Computed values

Calculations on MnSe (manganese(II) selenide) (#164) with LDA (remark: not the ground state) yield a total magnetic moment per atom of 1.12 Bohr magnetons per atom.
Calculations on TiNi4Au (#216) (at 7.5 GPa) with r2SCAN yield a volume of 11.8 Å^3/atom.
With PET-OMat-S (machine-learned potential), we obtain for Co2BiO6 (#162) an incompressibility of 123 GPa.
Calculations on K2ZrF6 (potassium zirconium fluoride) (#189) with r2SCAN (remark: without LO-TO splitting) yield a highest optical phonon frequency at Γ of 493 cm-1.
Calculations on PdNi4Ag (#216) with EAM (force field) yield a G_Hill of 58.54 GPa, a Hill-averaged Young's modulus of 154.8 GPa, an elastic stiffness c11 of 210.6 GPa, an elastic stiffness c12 of 112.0 GPa, an elastic stiffness c44 of 65.62 GPa and a ν_VRH of 0.322.
With r2SCAN, we obtain for cubic TiS2 (Fd-3m) a length of lattice vector a of 9.809 Å, a calculated density of 3.152 g/cc, a mean nearest-neighbour (NN) spacing of 2.428 Å, a minimum first-shell distance around Ti of 2.428 Å and a maximum first-shell bond length around titanium of 2.428 Å. Measurements on TiS2 (P-3m1) find a density of 3.28 g/cm³.
With PBEsol+D3(BJ), we obtain for half-Heusler MgCuSb (F-43m) a volume of 18.6 Å^3/atom. Experiment gives MgCuSb (F-43m) a volume of 19.55 Å³/atom (diffraction).
Calculations on Ni2Cu3 (#71) (+1% biaxial strain in the (100) plane) with HISS yield a calculated bandgap of 0.00 eV.
Calculations on ZnTaNi2 (#123) with SevenNet-l3i5 (machine-learned potential) yield a formation energy from the elements of -0.20 eV atom⁻¹.
Calculations on TaHf2SSe5 (#8) with r2SCAN+D3(BJ) yield a volume of 23.5 Å^3/atom.
Calculations on Cs2KHSe2O8 (#12) with HSE06 yield a calculated bandgap of 6.09 eV.
With PBEsol, we obtain for RbBaAs (#189) a formation energy from the elements of -0.63 eV atom⁻¹.
With optB88-vdW, we obtain for CdTe (Pnma) an elastic Debye temperature θ_D of 129.7 K. When CdTe (sphalerite, F-43m) is measured, the Debye temperature is 164 K (0 K).
With LDA, we obtain for Ir4Fe (#12) (at 8 GPa) a density of electronic states g(E) within roughly 0.4 eV on either side of the Fermi level of 1.013 states/eV per atom and a largest on-site spin moment of 1.929 μB.
Calculations on PbZrO3 (P4mm) (on the lattice of PbSnO3) with HSE06@PBE yield a calculated bandgap of 3.20 eV.
Calculations on CoCu2In3 (#164) with HSEsol yield a calculated bandgap of 0.00 eV.
Calculations on SrAgTeI (#129) with PBEsol (remark: without LO-TO splitting) yield a highest optical phonon frequency at Γ of 128 cm-1.
With PBEsol, we obtain for RbGaBiH (#156) a volume of 27.1 Å^3/atom.
Calculations on V8Cr (#139) with PBEsol yield an incompressibility of 205 GPa.
Calculations on WCu7 (#225) with LDA yield a density of electronic states g(E) within roughly 0.2 eV on either side of the Fermi level of 1.039 states/eV per atom.
With SevenNet-l3i5 (machine-learned potential), we obtain for Hf4Ga2GeC (#164) an incompressibility of 119 GPa.
With SCAN+rVV10, we obtain for Mn2Au5 (#12) (no spin) a density of electronic states g(E) within roughly 0.4 eV on either side of the Fermi level of 0.911 states/eV per atom and an energy relative to the FM-initialized state of 2523 meV per Mn atom.
Calculations on SrCaTi4O10 (#1) with MACE-MPA-0 (machine-learned potential) yield a formation energy from the elements of -3.26 eV atom⁻¹.
With PBEsol, we obtain for LiIn3 (#221) a density of electronic states g(E) within roughly 0.4 eV on either side of the Fermi level of 0.379 states/eV per atom.
Calculations on C28H24N2O4S4 (#2) with DD-r2SCANH yield a calculated bandgap of 2.80 eV.
Calculations on FrRbMnF5 (Pmmm) with r2SCAN yield an elastic Debye temperature θ_D of 202.5 K.
With SevenNet-0 (machine-learned potential), we obtain for NbIrCo2 (Amm2) an incompressibility of 217 GPa.
Calculations on C4H2N10O7 (Pc) (at 6 GPa) with rVV10 yield a length of lattice vector a of 7.412 Å, a unit cell dimension b of 7.726 Å, a length of lattice vector c of 8.209 Å, a calculated density of 2.409 g/cc, a mean nearest-neighbour (NN) spacing of 1.246 Å and a minimum first-shell distance around C of 1.303 Å. In experiments on C4H2N10O7 (Pc), a = 7.8 Å (single crystal, 173 K, single-crystal XRD, on the paper's own axes).
Calculations on Fe2Pd2Ni5 (C2/m) (+1.5% biaxial strain in the (010) plane) with EAM (force field) yield a volume of 12.2 Å^3/atom.
With EV93, we obtain for ZrTaSi3C5 (#8) a density of electronic states g(E) within roughly 0.2 eV on either side of the Fermi level of 0.197 states/eV per atom.
Calculations on Cu2SiSe3 (#9) (+2.25% biaxial strain in the (010) plane, other dimensions held) with r2SCAN yield an average in-plane stress (tensile positive) of 3.322 GPa.
Calculations on baddeleyite-type TaNO (at 10 GPa) with PBEsol yield a calculated minimum direct energy gap of 2.065 eV. In experiments on TaNO (P21/c) at ambient pressure, the smallest direct gap is 2.67 eV (powder, optical).